Ag3Sb (Pm-3m, #221) by PBE (remark: without LO-TO splitting) => highest-frequency Γ mode without LO–TO splitting 128 cm^-1
TaNbAs2 (Imm2, #44) by optB88-vdW => frequency of the lowest Γ-point optical mode (negative values denote imaginary frequencies) 126.3 cm^-1
LaBiAl2O6 (P42/mcm, #132) by PBEsol => mean atomic volume 10.7 Å^3/atom
TmNiP (F-43m, #216) by r2SCAN => D(E) averaged from about 0.2 eV below to about 0.2 eV above EF 2.781 states/eV per atom, Fermi-surface average of vF 0.379 10⁵ m/s, spin polarisation in the vicinity of the Fermi level -95.88 %, maximum spin magnetic moment on a single atom 1.704 μ_B
NiAs-type titanium monosulfide, +0.5% uniaxial deformation along [0001] by LDA => calculated band-gap energy 0.00 eV
orthorhombic yttrium orthoaluminate, +2% uniaxial deformation along [001] by PBE => calculated direct gap Eg,dir 5.612 eV
8H-zinc sulphide (P63mc, #186), biaxially strained by -1.6% in the (0001) plane by PBE => calculated band-gap energy 2.06 eV; vs experiment: unstrained ZnS (8H, P63mc): band gap = 3.83 eV
wurtzite gallium nitride by r2SCAN => Debye temperature derived from elastic moduli 638.0 K; vs experiment: Debye temperature = 600 K (298 K)
SnGe5 (P3m1, #156), at p = 6 GPa by PBE => D(E) averaged from about 0.2 eV below to about 0.2 eV above EF 0.039 states/eV per atom
SnGeSi2O8 (Cmm2, #35) by r2SCAN => me* 0.33 m0
Al2CS (R3m, #160), biaxially strained by -2.4% in the (0001) plane by PBE (remark: without LO-TO splitting) => highest-frequency Γ mode without LO–TO splitting 726 cm^-1
HfZrTi2N4 (C2/m) by HSEsol => calculated band-gap energy 0.00 eV
Ga4PSb3 (Cm, #8) by PET-OMAD-S (machine-learned potential) => mean atomic volume 26.2 Å^3/atom
Cd3S2Se (P3m1), at 3 GPa by vdW-DF => polycrystalline shear modulus in the Voigt-Reuss-Hill approximation 10.87 GPa, Young's modulus (Voigt–Reuss–Hill average) 30.84 GPa, elastic stiffness c11 83.93 GPa, elastic stiffness c12 54.89 GPa, elastic stiffness c13 49.70 GPa
Pb3ZrTi2O9 (Pm, #6), +1.6% [001] uniaxial strain, lateral dimensions fixed by PBE => calculated direct gap Eg,dir 2.164 eV
InFeNiO4 (R3m, #160) by PBE (remark: doubtful) => total magnetic moment per atom 0.88 μB/atom; vs experiment: InFeNiO4 (Fd-3m): saturation moment per atom = 0.357 μB (slowly cooled from 1400 C)
paraelectric LiNbO3 (R-3c) by GW (G0W0 from PBE) => calculated direct gap Eg,dir 3.853 eV; vs experiment: LiNbO3 (R3c): smallest direct gap = 4.12 eV (optical absorption)
W5MoN6 (P-6m2, #187) by PET-OMat-S (machine-learned potential) => bulk modulus 362 GPa
NbW3Se8 (Pmm2, #25) by LDA => mean atomic volume 19.8 Å^3/atom
Y2TiAlO6 (P4/mmm, #123) by SevenNet-l3i5 (machine-learned potential) (remark: without LO-TO splitting) => highest-frequency Γ mode without LO–TO splitting 733 cm^-1
NbTaMo2Si4 (Pmmm, #47) by PBE (remark: doubtful: it includes the strain energy of another functional's geometry) => formation energy per atom -0.15 eV per atom
LiBiTi2O6 (Pmm2, #25) by SevenNet-0 (machine-learned potential) => mean atomic volume 13.7 Å^3/atom
ScMoAs2 (P-6m2, #187), at p = 7.5 GPa by PET-OMat-S (machine-learned potential) => mean atomic volume 17.7 Å^3/atom
Fe3C (iron carbide) (Pnma, #62), biaxially strained by -0.8% in the (001) plane by PET-OMat-S (machine-learned potential) => mean atomic volume 9.3 Å^3/atom; vs experiment: unstrained Fe3C (Pnma): volume = 9.68 Å³/atom (200 K, diffraction)
MnZrO3 (R3c, #161), biaxially strained by -1% in the (0001) plane by r2SCAN (remark: doubtful) => me* 1.92 m0
VOCl (vanadium(III) oxychloride), 2D sheet, isotropic in-plane strain of +1.2% by PBEsol => total magnetic moment per atom 0.67 μB/atom
AlVO4 (aluminium vanadate) (Cmmm, #65) by GW (G0W0 from PBEsol) => calculated direct gap Eg,dir 1.479 eV
hcp Pd (P63/mmc) by AM05 (remark: doubtful) => D(E) averaged from about 0.2 eV below to about 0.2 eV above EF 2.468 states/eV per atom
AlBAs2 (I212121) by r2SCAN => harmonic mean of the directional hole effective masses 0.284 m0
GeSc2Se2Te2 (I-4m2, #119) by PET-OMAD-S (machine-learned potential) => frequency of the lowest Γ-point optical mode (negative values denote imaginary frequencies) -44.97 cm^-1
HfS2 (hafnium disulfide), 2D sheet, isotropic in-plane strain of +0.75% by SevenNet-0 (machine-learned potential) => elastic strain energy 1.122 meV/atom, avg. in-plane σ2D (tension > 0) 0.617 N/m
Sb3As5O12 (P1, #1) by SevenNet-0+D3(BJ) (machine-learned potential) => formation energy per atom -1.29 eV per atom